{"formula": "ordered Zr0.5Ti0.5C(11-20)", "sg": "R-3m", "case": "8.0 Å film", "xc": "GGA-PBE", "mean density of states in a window of roughly ±0.2 eV centred on E_F [states/eV per atom]": 0.397}
{"formula": "TaNb2N3", "sg": "P-6m2", "case": "neutral missing niobium atom (VNb), under +1.5% of biaxial strain in the (0001) plane, 24-atom cell, from the pure elements", "xc": "GGA-PBEsol", "formation energy [eV]": 4.06}
{"formula": "GeSiO4", "sg": "C2221", "xc": "GGA-PBE", "unit-cell edge length a [Å]": 7.173, "lattice parameter b [Å]": 7.181, "cell length c [Å]": 7.111, "crystal density [g/cm3]": 2.987, "avg. NN distance r_NN [Å]": 1.656, "minimum distance between any two atoms [Å]": 1.635}
{"formula": "ZrPtSn", "sg": "F-43m", "case": "lead atom occupying a tin lattice site (PbSn), 1 in 16", "xc": "r²SCAN", "theoretical widest gap in the density of states around E_F [eV]": 1.112, "theoretical E_LUMO − E_HOMO [eV]": 1.112}
{"formula": "ordered Hf0.25Ti0.75Si2", "sg": "C222", "case": "neutral missing titanium atom (VTi) (site 2 of 2), 36-atom cell, from the pure elements", "xc": "vdW-DF-cx", "remark": "doubtful: it includes the strain energy of another functional's geometry", "formation energy [eV]": 4.08}
{"formula": "SnGeBi4Te8", "sg": "C2/m", "case": "2D slab, 2 layers", "xc": "HSE06@PBE", "E_vac − E_VBM [eV]": 5.02}
{"formula": "AgGaNBr(11-20)", "sg": "R3m", "case": "6.7 Å film", "xc": "PBE+D3", "surface energy σ [J/m2]": 0.70}
{"formula": "Au2AgSn(001)", "sg": "Cmcm", "case": "4.9 Å film", "xc": "GGA-PBEsol", "remark": "doubtful", "mean density of states in a window of roughly ±0.2 eV centred on E_F [states/eV per atom]": 0.404}
{"formula": "rhombohedral graphite (C)", "sg": "R-3m", "case": "2D slab, 5 layers", "xc": "rev-vdW-DF2", "work function Φ [eV]": 4.45, "experimental value": "C (graphene): work function = 4.92 eV (monolayer, single layer, CVD-grown, wet-transferred, KPFM)"}
{"formula": "ZrTi4N5", "sg": "C2/m", "case": "(100) surface, 13.1 Å film", "xc": "BLYP", "mean density of states in a window of roughly ±0.2 eV centred on E_F [states/eV per atom]": 0.377}
{"formula": "PtS", "sg": "P4_2/mmc", "xc": "HSE06@PBE", "theoretical E_gap [eV]": 1.57, "experimental value": "band gap = 0.64 eV (thermal gap)"}
{"formula": "TiN", "sg": "P63/mmc", "case": "neutral Ti vacancy, 48-atom cell, N-rich", "xc": "r²SCAN", "remark": "doubtful: it includes the strain energy of another functional's geometry", "formation energy [eV]": 0.52}
{"formula": "PtCuAl4(100)", "sg": "I422", "case": "12.3 Å film", "xc": "SevenNet-0 (machine-learned potential)", "surface energy σ [J/m2]": 1.04}
{"formula": "BiSbSe2I2", "sg": "Pmc2_1", "case": "2D slab, 2 layers", "xc": "HSE06@PBE", "electron affinity [eV]": 4.43}
{"formula": "LaGaO3", "sg": "Imma", "xc": "r2SCAN+D3(BJ)", "E_form [eV per atom]": -3.02}
{"formula": "SrPbS2O6", "sg": "Pm", "xc": "HSEsol", "theoretical E_gap [eV]": 4.77}
{"formula": "Mg2AsCl(11-20)", "sg": "R3m", "case": "6.5 Å film", "xc": "HSE", "electron affinity [eV]": 3.71}
{"formula": "CoNiSbI", "sg": "P3m1", "case": "(11-20) surface, 7.8 Å film", "xc": "GGA-PBEsol", "surface energy σ [J/m2]": 0.65}
{"formula": "MgGeAs2(010)", "sg": "Pna2_1", "case": "8.4 Å film", "xc": "HSE06@PBE", "theoretical E_gap [eV]": 1.67}
{"formula": "MgCd3Zn2O6", "sg": "P3m1", "case": "neutral missing cadmium atom (VCd) (site 3 of 3), 36-atom cell", "xc": "r²SCAN", "total spin magnetic moment of the cell [μ_B]": 2, "largest local spin magnetic moment μ_spin [μ_B]": 0.440}
{"formula": "B82-Zr2Al", "sg": "P63/mmc", "case": "(11-20) surface, 4.9 Å film", "xc": "GGA-PBEsol", "surface energy σ [J/m2]": 1.81}
{"formula": "HfZr2Ti2N5", "sg": "C2/m", "xc": "MACE-MPA-0 (machine-learned potential)", "E_form [eV per atom]": -1.73}
{"formula": "ordered Sn0.25Ge0.75C", "sg": "Pm", "xc": "GGA-PBE", "mean separation ⟨d⟩ between germanium and its 3 closest neighbors [Å]": 2.050, "mean separation ⟨d⟩ between tin and its 3 closest neighbors [Å]": 2.156}
{"formula": "MgCd2HgTe4", "sg": "Cm", "xc": "RPBE", "remark": "doubtful: it includes the strain energy of another functional's geometry", "E_form [eV per atom]": -0.45}
{"formula": "HfNbS4", "sg": "P2/m", "case": "2D slab, 4 layers", "xc": "rev-vdW-DF2", "cleavage energy E_cl [J/m2]": 0.46}
{"formula": "ε-Ti2N(100)", "sg": "P4_2/mnm", "case": "9.9 Å film", "xc": "r²SCAN", "work function Φ [eV]": 3.44}
{"formula": "NaInRe2O8", "sg": "I-4", "case": "nitrogen atom occupying an oxygen lattice site (NO) (site 2 of 2), 1 in 16", "xc": "GGA-PBEsol", "theoretical widest gap in the density of states around E_F [eV]": 0.643, "theoretical E_LUMO − E_HOMO [eV]": 0.000}
{"formula": "PbCdTe2", "sg": "R-3m", "case": "neutral tellurium antisite on the cadmium site (TeCd), 28-atom cell, from the pure elements", "xc": "GGA-PBE", "remark": "doubtful: it includes the strain energy of another functional's geometry", "formation energy [eV]": 1.66}
{"formula": "Zr3Ge3N8", "sg": "R3", "case": "oxygen atom occupying a nitrogen lattice site (ON) (next to 3 Ge), 1 in 16", "xc": "SevenNet-0 (machine-learned potential)", "energy of substitution [eV]": -2.05}
{"formula": "ordered Hf0.5Zr0.5O2", "sg": "P-42_1m", "xc": "GGA-PBEsol", "V/N [Å3/atom]": 12.6}
{"formula": "tetragonal scheelite BiVO4", "sg": "I41/a", "xc": "GGA-PBEsol", "V/N [Å3/atom]": 12.6, "experimental value": "BiVO4 (Pbcn): volume = 13.46 Å³/atom (diffraction)"}
{"formula": "BiSb(11-20)", "sg": "R3m", "case": "6.7 Å film", "xc": "LAK", "electron affinity [eV]": 4.22}